Simulation summary

Ag2HfGeO5 (space group Pnma) | r2SCAN meta-GGA | density 8.25 g/cm³ | energy above competing phases 30 meV/atom | cohesive energy 5.26 eV/atom
MoSi$_2$As$_4$ (space group P6$_3$/mmc, hexagonal) | r2SCAN+rVV10 | volume 21.0 Å³/atom
Y$_2$In$_3$N$_5$ (space group R-3m, rhombohedral) | r2SCAN meta-GGA | net moment 0.00 μB/atom
Fe$_2$WO$_6$ (space group Aea2, orthorhombic) | r2SCAN+U | volume 14.6 Å³/atom; vs measured: Fe2WO6 (Pbcn): volume = 10.59 Å³/atom (diffraction)
LuGa$_3$O$_6$ (space group P2$_1$/c, monoclinic) | r2SCAN meta-GGA | volume 11.7 Å³/atom
Ti$_2$RuO$_6$ (space group Pmn2$_1$, orthorhombic) | r2SCAN+U | largest atomic moment 0.91 μB | magnetisation 0.00 T
MgCrC (space group Pbcm, orthorhombic) | r2SCAN meta-GGA | volume 11.8 Å³/atom
Y$_2$NiBi$_4$ (space group P-4m2, tetragonal) | r2SCAN+rVV10 | net moment 0.00 μB/atom
Ta$_3$N$_4$ (space group Amm2, orthorhombic) | r2SCAN meta-GGA | energy of formation -1.26 eV/atom
BaCu$_2$S$_2$ (space group P-3m1, trigonal) | r2SCAN+rVV10 | shear modulus 25 GPa | Young's modulus 68 GPa
CuBe$_3$O$_4$ (space group I-42m, tetragonal) | r2SCAN+U | energy of formation -2.32 eV/atom
Ni$_9$N (space group Cmmm, orthorhombic) | r2SCAN meta-GGA | volume 11.4 Å³/atom
SnWO$_5$ (space group P1, triclinic) | r2SCAN+rVV10 | volume 11.9 Å³/atom
MgSnN2 (space group I-42d) | r2SCAN meta-GGA | density 5.09 g/cm³ | cohesive energy 4.12 eV/atom
Cu$_2$MnHfS$_4$ (space group Pna2$_1$, orthorhombic) | r2SCAN+rVV10 | largest atomic moment 4.20 μB | magnetisation 0.00 T | lead of parallel spins over the best other order -28 meV per magnetic atom
Cr7Ge (space group R-3m) | r2SCAN meta-GGA | energy of formation 0.02 eV/atom